orthorhombic TmNiSi₂ (space group Cmcm) was studied in isotropic Eliashberg theory in r2SCAN, where its superconducting temperature by isotropic Eliashberg theory in r2SCAN, with any correction for spin-orbit coupling equals 0.3 K.
The (211) face of tetragonal Zr₂Zn (space group I4/mmm) was studied in r²SCAN, where its work function equals 3.7 eV.
Within derived from AMSET without the carriers' screening of phonons (r2SCAN's bands fitted to HSE06's, with spin-orbit coupling), and from the phonons' Boltzmann equation (r2SCAN+rVV10), cristobalite-like GeSe₂ (space group I4̄2d) is found to have a peak figure of merit with holes at 900 K for the lattice scaled from 300 K of 0.5.
B33 HfNi was studied in r²SCAN, where its shear modulus equals 35 GPa and its Young's modulus equals 98 GPa.
Within HSE06, InVO₄-I (remark: without LO-TO splitting) is found to have a top optical phonon of 1005 cm-1. Experimentally, InVO4 (Cmcm) has a highest zone-centre phonon of 918 cm⁻¹ (Raman).
Within r²SCAN, the (112̄0) face of N-phase NaNbO₃ is found to have a surface energy of 1.1 J/m2.
Within HSE06 with spin-orbit coupling where it matters, at 300 K, orthorhombic BaIn₂Te₄ (space group Cccm) is found to have a density-of-states mass of the electrons in HSE06 of 0.30 mₑ.
Ag2CdSiSe3S (space group Pc) was studied in r²SCAN, where its net moment equals 0.0 μB/atom.
Within r²SCAN, the (210) surface of MnNiAs (space group Pnma) is found to have a work function of 4.4 eV.
Mg4GeSi (space group R-3m) (temperature: 300, bands: hse06, carriers: holes, doping: 19) was studied in AMSET without the carriers' screening of phonons (r2SCAN's bands fitted to HSE06's, without spin-orbit coupling), where its mobility of holes at 300 K by AMSET equals 197 cm²/(V s), its mobility of holes at 300 K by AMSET along the second-best axis equals 203 cm²/(V s), its share of polar phonons in the pure crystal's scattering of holes at 300 K equals 85 %, its rate at which polar phonons scatter holes in the pure crystal at 300 K equals 21.2 per ps, its mobility with 10¹⁹ holes per cm³ at 300 K by AMSET equals 104 cm²/(V s) and its conductivity with 10¹⁹ holes per cm³ at 300 K by AMSET equals 167 S/cm.
trigonal ordered MoTe₀.₅Se₁.₅ (space group P3m1) was studied in r2SCAN+rVV10, where its lattice thermal conductivity along a at 300 K by the Boltzmann equation in r2SCAN equals 38.55 W/(m K), its lattice thermal conductivity along b at 300 K by the Boltzmann equation in r2SCAN equals 38.55 W/(m K), its lattice thermal conductivity along c at 300 K by the Boltzmann equation in r2SCAN equals 1.74 W/(m K), its free path beyond which half of the heat is carried at 300 K by the Boltzmann equation in r2SCAN equals 110.2 nm, its mean lattice thermal conductivity with one isotope of each element at 300 K by the Boltzmann equation in r2SCAN equals 28.38 W/(m K) and its share of the heat-carrying phonons' scattering that is by four-phonon collisions at 300 K by the Boltzmann equation in r2SCAN equals 2.3 %.
Within r²SCAN, the (114) face of orthorhombic VW₃ (space group Immm) is found to have a surface energy of 3.8 J/m2.
Within Boltzmann equation in r2SCAN, hexagonal W₅N₆ (space group P6₃/mcm) is found to have a share of the lattice thermal conductivity that is tunnelling between modes at 300 K by the Boltzmann equation in r2SCAN of 1.35 % and a mean width of the phonons, as a share of their frequency, at 300 K by the Boltzmann equation in r2SCAN of 0.24 %.
Within r²SCAN, La4Ti3O12 (space group R-3) is found to have an electronic permittivity by r2SCAN of 5.50.
Within a calculation of effective masses (r2SCAN on HSE06's structure, without spin-orbit coupling), trigonal Ca₄Nb₂O₉ (space group P3̄c1) is found to have a density-of-states mass of the electrons of 17.79 mₑ, a density-of-states mass of the holes of 17.21 mₑ, a mean hole mass of 33.30 mₑ, an electrons' least distance to the next band, among the states near their edge of 0.00 eV, an electron mass in the lightest direction of 6.89 mₑ and an electron mass in the heaviest direction of 10.22 mₑ.
orthorhombic Ba₅In₆O₁₄ (space group Cmc2₁) was studied in Boltzmann equation in r2SCAN, where its mean width of the phonons, as a share of their frequency, at 300 K by the Boltzmann equation in r2SCAN equals 8.64 %.
orthorhombic HfZrC (space group Imma) (spin-orbit: if heavy) was studied in the Boltzmann equation for a metal (on r2SCAN's electron-phonon coupling, with PBEsol's spin-orbit correction), where its phonon-limited resistivity at 300 K equals 28.12 μΩ cm, its phonon-limited resistivity at 300 K along the best direction in r2SCAN, with any correction for spin-orbit coupling equals 24.11 μΩ cm, its ratio of the highest to the lowest resistivity by direction in r2SCAN, with any correction for spin-orbit coupling equals 1.42, its mean free path of electrons at 300 K in r2SCAN, with any correction for spin-orbit coupling equals 10.4 nm, its Drude lifetime of the electrons at 300 K in r2SCAN, with any correction for spin-orbit coupling equals 21.7 fs and its resistivity at 300 K of a square wire 8 nm wide in r2SCAN, with any correction for spin-orbit coupling equals 49.9 μΩ cm.
The (111) surface of ZrFe3 (space group Pm-3m) was studied in r²SCAN, where its surface energy equals 1.8 J/m2.
tetragonal YMo₂Al₄ (space group I4/mmm) was studied in anisotropic Eliashberg theory in r2SCAN, where its superconducting temperature by anisotropic Eliashberg theory in r2SCAN, with any correction for spin-orbit coupling equals 0.0 K.
monoclinic Mg₄VO₅ (space group C2/m) (temperature: 300) was studied in HSE06 (remark: without scattering by spins), where its lattice thermal conductivity in its best direction at 300 K by the Boltzmann equation in HSE06 equals 33.48 W/(m K), its mean lattice thermal conductivity with one isotope of each element at 300 K by the Boltzmann equation in HSE06 equals 28.46 W/(m K), its lattice thermal conductivity along a at 300 K by the Boltzmann equation in HSE06 equals 26.23 W/(m K), its lattice thermal conductivity along b at 300 K by the Boltzmann equation in HSE06 equals 33.48 W/(m K) and its lattice thermal conductivity along c at 300 K by the Boltzmann equation in HSE06 equals 24.47 W/(m K).
Fe-langasite Sr₃Fe₃TaSi₂O₁₄ was studied in r2SCAN+U, where its calculated least direct gap equals 3.19 eV.
Within r2SCAN with independent particles and HSE06's gap, at 589 nm, rhombohedral LaGaO₃ (space group R3̄c) is found to have a birefringence at 589 nm, if that lies below the direct gap of 0.048 and a refractive index at 589 nm, if that lies below the direct gap of 2.10.
Within r²SCAN, NiPd2Te2 (space group Ibam) is found to have a resistivity at 300 K of a square wire 8 nm wide in r2SCAN of 47.9 μΩ cm.
Within r2SCAN+rVV10, rhombohedral Zn₃Al₂Te₆ (space group R3) is found to have a shear modulus of 22 GPa and a Young's modulus of 55 GPa.
The (001) face of tetragonal Mg₂ZrSn (space group P4/mmm) was studied in r²SCAN, where its surface energy equals 1.1 J/m2.
Cd2ZnTe2Se (space group Cmc21) was studied in HSE06, where its lattice thermal conductivity along a at 300 K by the Boltzmann equation in HSE06 equals 3.97 W/(m K), its lattice thermal conductivity along b at 300 K by the Boltzmann equation in HSE06 equals 4.16 W/(m K), its lattice thermal conductivity along c at 300 K by the Boltzmann equation in HSE06 equals 4.51 W/(m K), its free path beyond which half of the heat is carried at 300 K by the Boltzmann equation in HSE06 equals 147.4 nm, its mean lattice thermal conductivity with one isotope of each element at 300 K by the Boltzmann equation in HSE06 equals 4.27 W/(m K) and its share of the heat-carrying phonons' scattering that is by four-phonon collisions at 300 K by the Boltzmann equation in HSE06 equals 16.1 %.
Within vdW-DF-cx, tetragonal Ba₂Zn (space group I4/mmm) is found to have a density of 4.68 g/cm³, an energy above competing phases of -12 meV/atom and a states at Fermi level of 1.14 per eV per atom.
Within HSE06, HgNb2O6 (space group Pbcn) is found to have an energy of formation of -2.2 eV/atom.
Within r²SCAN, Sc4Mg5 (space group I4/mmm) is found to have a calculated band gap of 0.0 eV.
Within Boltzmann equation in r2SCAN, ZnBeGe2N4 (space group Pc) (temperature: 300) is found to have a mean lattice thermal conductivity at 300 K by the Boltzmann equation in r2SCAN of 44.27 W/(m K), a lattice thermal conductivity in its worst direction at 300 K by the Boltzmann equation in r2SCAN of 41.39 W/(m K), a ratio of the best direction's lattice thermal conductivity to the worst's at 300 K by the Boltzmann equation in r2SCAN of 1.12, a mean width of the phonons, as a share of their frequency, at 300 K by the Boltzmann equation in r2SCAN of 0.38 % and a share of the lattice thermal conductivity that is tunnelling between modes at 300 K by the Boltzmann equation in r2SCAN of 0.34 %.
The (112̄0) face of hexagonal HfFe₆Ge₆ (space group P6/mmm) was studied in r²SCAN, where its surface energy equals 1.6 J/m2.
Within r2SCAN, with independent particles, rhombohedral Zr₃N₂ (space group R3̄c) is found to have a film's extinction coefficient k at 248 nm of 1.75 and a film's refractive index n at 248 nm of 2.51.